Simulation summary

MgHgBr4, sheet by HSE06@PBE → computed band gap 3.17 eV
CoIrPdNi5Si8 [Pm] by LAK → computed band gap 0.00 eV
cadmium pyroarsenate (Cd2As2O7), (110) slab, t ≈ 11 Å, outermost O atoms replaced with Se by r2SCAN → computed band gap 2.09 eV
Hf3ZrSe4Te3S, sheet by HSEsol (remark: doubtful: the gap is so narrow that the bands may be crossed or inverted) → computed band gap 0.10 eV
niobium phosphide (NbP) [I41md] by HSE03 (remark: doubtful: the step to a band edge, which was taken from another method's bands, may not hold here) → computed band gap 0.00 eV; vs experiment: band gap = 0 eV (a metal, no gap)
ordered Ta0.5Nb0.5C [P4/mmm] by optB88-vdW → computed band gap 0.00 eV
Ba4Zr2TiNbO12 [I4/mmm] by PBE → computed band gap 0.00 eV
BaSr2O3 [P-3m1], (10-10) surface, 9.6 Å film by PBE → computed band gap 0.48 eV